First-principles data

At the HSE level, AgNaC₂ in P4/mmm, tetragonal shows a calculated largest spacing between adjacent energy levels near the Fermi level of 1.923 eV and a calculated E_gap (HOMO-LUMO) of 1.923 eV.

At the HSE level, the V(H)⁰ defect (site 2 of 2) in Cs₅H₄Br in C2/m, monoclinic (supercell size: 30 atoms) shows a calculated largest spacing between adjacent energy levels near the Fermi level of 2.527 eV, a calculated E_gap (HOMO-LUMO) of 0.812 eV, a total spin moment per cell of 1 μB and a highest spin moment of any atom of 0.018 μB.

According to DD-RSH-CAM, Ru substituting for Cu in CuC2N3 in Cmcm (1 in 6) has a calculated largest spacing between adjacent energy levels near the Fermi level of 3.159 eV, a calculated E_gap (HOMO-LUMO) of 3.159 eV, a total spin moment per cell of 3 μB and a highest spin moment of any atom of 2.518 μB.

At the revPBE0 level, W₂AgErO₈ in C2/m, monoclinic (remark: doubtful) shows a calculated largest spacing between adjacent energy levels near the Fermi level of 5.211 eV.

According to mBJ, Sr₂HFCl₂ in P4̄m2, tetragonal has a calculated largest spacing between adjacent energy levels near the Fermi level of 6.157 eV and a calculated E_gap (HOMO-LUMO) of 6.157 eV.

As measured, undoped Sb2S3 (Pnma) has a band gap of 1.78 eV (298 K, direct). According to DFT-LDA, the Si(Sb) defect (site 3 of 4) in Sb₂S₃ (antimony trisulfide) in P1̄, triclinic (1 out of 16) has a calculated largest spacing between adjacent energy levels near the Fermi level of 0.522 eV and a calculated E_gap (HOMO-LUMO) of 0.522 eV.

In experiments on Sr2TiO4 (I4/mmm), the band gap is 3.52 eV (powder, 295 K, diffuse reflectance). According to HSE, Ruddlesden-Popper strontium orthotitanate has a calculated largest spacing between adjacent energy levels near the Fermi level of 3.499 eV and a calculated E_gap (HOMO-LUMO) of 3.499 eV.

According to HSE, the Sn(Al) defect (site 3 of 4) in Al₄In₃AsSb₆ in Cm, monoclinic (1 out of 12) has a calculated largest spacing between adjacent energy levels near the Fermi level of 0.343 eV and a calculated E_gap (HOMO-LUMO) of 0.000 eV.

According to r2SCAN+rVV10, the V(Mn)⁰ defect (site 1 of 2) in Mn₃Cs₂Se₄ in Ibam, orthorhombic (supercell size: 36 atoms) (remark: not the ground state) has a calculated largest spacing between adjacent energy levels near the Fermi level of 1.164 eV and a calculated E_gap (HOMO-LUMO) of 0.000 eV.

Experimentally, undoped LuVO4 (I41/amd) has a band gap of 3.8 eV (single crystal). According to GGA-PBEsol, the Sb(V) defect in LuVO₄ (lutetium orthovanadate) in C2/c, monoclinic (1 out of 4) has a calculated largest spacing between adjacent energy levels near the Fermi level of 2.687 eV and a calculated E_gap (HOMO-LUMO) of 2.687 eV.

According to r2SCAN+rVV10, a neutral S vacancy in Cs2Cu2SSe in Amm2 (36-atom cell) has a calculated largest spacing between adjacent energy levels near the Fermi level of 1.569 eV and a calculated E_gap (HOMO-LUMO) of 1.569 eV.

At the HSE level, the Zr(Nb) defect in ScGeNbO₆ in P4₂nm, tetragonal (1 out of 4) shows a calculated largest spacing between adjacent energy levels near the Fermi level of 3.533 eV and a calculated E_gap (HOMO-LUMO) of 0.000 eV.